crystal, symmetry, case, experiment, functional, remark, result
PaCl4, "I4_1/amd, #141", -, -, TASK, -, largest spin moment on one atom 1.077 μB
AuPS2, Pm, "sheet, 3 layers", -, HSE06+D3, doubtful, electron affinity 3.66 eV
ZrTi2Sn2Se10, -, sheet, -, DFT-PBEsol, -, electron affinity 5.39 eV
Ca2PdAl3, "R-3m, #166", -, -, DFT (LDA), -, density of states within about 0.4 eV of the Fermi level 0.493 states/eV per atom
BiTe2Br4, "P-1, #2", "sheet, 1 layer", -, r2SCAN+rVV10, -, cleavage energy 0.30 J/m2
Zr2MnRh, "P4/mmm, #123", -, -, DFT-PBEsol, -, bulk modulus 178 GPa
MnFe3Co10, Pm, -, -, DFT-HSE06, doubtful: it includes the strain energy of another functional's geometry, formation energy 0.05 eV/atom
CsAgCl2, Cmcm, -, "band gap 4.17 eV (powder, UV-vis absorption)", DFT-HSE06, -, theoretical band gap 3.65 eV